First-principles data

* WC-type molybdenum mononitride (space group P$\bar{6}$m2), (11$\bar{2}$0) surface, 4.3 Å thin film: LDA (remark: doubtful: it includes the strain energy of another functional's geometry) specific surface energy 2.69 J m-2
* GeSi$_{5}$ (space group Imm2), (010) surface, 11.6-Å-thick slab passivated with hydrogen: PBEsol surface formation energy with respect to the bulk and H$_{2}$ molecules 0.182 J m-2
* AlAs$_{3}$Ga$_{3}$P (space group R3m), (11$\bar{2}$0) surface, 6.0 Å thin film: PBEsol CBM depth below vacuum 4.99 eV
* diamond cubic Si (space group Fd-3m), neutral Si interstitial, 32-atom cell, from the pure elements: SCC-DFTB (tight binding) E$_{f}$ 6.74 eV
* aluminium trichloride, 2D form: HSE06+D3(BJ) computed widest gap in the density of states around E$_{F}$ 7.004 eV, computed HOMO-LUMO gap 7.004 eV
* tetrataenite (FeNi), (110) surface, 7.0 Å thin film: PBEsol mean nearest-neighbour distance 2.431 Å, separation of the film's two opposite outermost atomic planes 5.219 Å, minimum interatomic distance 2.421 Å
* Al$_{3}$Hg$_{2}$InSe$_{8}$ (space group C2): PET-OMAD-S (machine-learned potential) shear sound speed (polycrystalline) 1.851 km/s, Debye temperature from elastic constants 207.0 K
* CdCuGe (space group Ima2), point defect As$_{\mathrm{Ge}}$, 1 out of 8: SevenNet-l3i5 (machine-learned potential) substitution energy -0.10 eV
* Al$_{2}$As$_{5}$In$_{3}$ (space group Cm), point defect P$_{\mathrm{As}}$ (site 2 of 5), 1 out of 15: PBE (remark: doubtful: it includes the strain energy of another functional's geometry) substitution energy -0.10 eV
* infinite-layer CaCuO$_{2}$, neutral point defect V$_{\mathrm{Cu}}$, 32 atoms/cell: LDA D(E) averaged from about 0.4 eV below to about 0.4 eV above E$_{F}$ 0.213 states/eV per atom
* Cs2Ge2Br3I3 (space group Cm), neutral Br interstitial, 30-atom cell: PBEsol greatest distance moved by any host atom 1.088 Å
* γ-caesium lead triiodide, (010) surface, 4.9 Å thin film: PBE IP 6.05 eV [experiment: CsPbI3 (orthorhombic perovskite, Pnma): ionisation energy 6.25 eV (film, UPS with fitted band onset)]
* CuPt-ordered AsIn$_{2}$Sb (space group R3m), (11$\bar{2}$0) surface, 6.7 Å thin film: r2SCAN specific surface energy 0.50 J m-2
* CdCl$_{4}$Mg (space group C2/m), 2D form, N = 2 layers: WC computed E$_{g}$^dir 3.975 eV
* BaSi2 (space group P6/mmm), (11-20) surface, 4.1 Å film: r2SCAN+SOC electron work function 3.31 eV
* HfSSe (space group Cm), 2D form, N = 2 layers: r2SCAN IP 6.01 eV
* Ca2NBr (space group R-3m), neutral N vacancy, under +2.25% of biaxial strain in the (0001) plane (on the ordered crystal's own axes), 28-atom cell, from the pure elements: PBEsol E$_{f}$ 3.56 eV
* hafnium germanate (space group Cmmm): PBE+U computed bandgap 1.54 eV
* HfPtS$_{4}$ (space group P2/m), 2D form, 1L nanosheet: r2SCAN+D3(BJ) (remark: doubtful: the cell's symmetry or starting geometry may have kept it from a lower structure) energy of cleavage 0.37 J m-2
* MnCo3 (space group Pm-3m), (111) surface, 3.9 Å film: optB86b-vdW (remark: doubtful) electron work function 5.37 eV
* AuGaLi$_{2}$ (space group F$\bar{4}$3m), point defect Ge$_{\mathrm{Ga}}$, 1 out of 8: vdW-DF-cx (remark: doubtful: it includes the strain energy of another functional's geometry) substitution energy 0.00 eV
* Br$_{12}$K$_{3}$RbSe$_{2}$ (space group P$\bar{4}$m2): PBE (remark: doubtful: the cell and its end members may not have kept one structure) ΔH$_{mix}$ relative to K$_{2}$SeBr$_{6}$ (Fm$\bar{3}$m) and Rb$_{2}$SeBr$_{6}$ (Fm$\bar{3}$m) 0.261 meV/atom
* C$_{2}$WZr, (11$\bar{2}$0)-oriented slab, around 9 Å in thickness, indices relative to the ordered structure's axes, outermost W exchanged for V: r2SCAN magnetization M 0.09 μB per atom
* In3AsSb2 (space group I-4m2), (100) surface, 9.0 Å film: r2SCAN mean nearest-neighbour distance 2.734 Å, separation of the film's two opposite outermost atomic planes 7.507 Å, minimum interatomic distance 2.616 Å
* boron nitride, neutral point defect V$_{\mathrm{B}}$ in a sheet, with +1.6% equibiaxial in-plane strain applied to a 32-atom cell: PBE0@PBE IP 6.79 eV
* Y4InAlN6 (space group P3m1), neutral In-on-Y antisite (site 4 of 4), 36-atom cell: PBEsol average outward displacement of the defect's nearest neighbors -0.020 Å, greatest distance moved by any host atom 0.163 Å
* GaN$_{2}$Sc (space group P3m1): r2SCAN+D3(BJ) V/N 12.7 Å3/atom
* B2 nickel monoaluminide, point defect Hg$_{\mathrm{Al}}$, 1 out of 16: PBE D(E) averaged from about 0.4 eV below to about 0.4 eV above E$_{F}$ 0.448 states/eV per atom
* zinc metasilicate (space group C2/m), (100) surface, 5.0 Å thin film: revPBE IP 6.30 eV
* CoSbTa (space group F$\bar{4}$3m): PBE unit-cell parameter a 5.967 Å, density 11.31 g/cm³, mean nearest-neighbour distance 2.584 Å, minimum interatomic distance 2.584 Å
* L12 TiNi3 (space group Pm-3m), (111) surface, 4.1 Å film: MEAM (force field) specific surface energy 2.11 J m-2
* fcc copper: PBEsol D(E) averaged from about 0.4 eV below to about 0.4 eV above E$_{F}$ 0.329 states/eV per atom, direction-averaged Drude plasma frequency 9.062 eV, directionally averaged resistivity–mean free path product 6.575 10⁻¹⁶ Ω m² [experiment: plasma energy 8.8 eV (Drude fit to optical data)]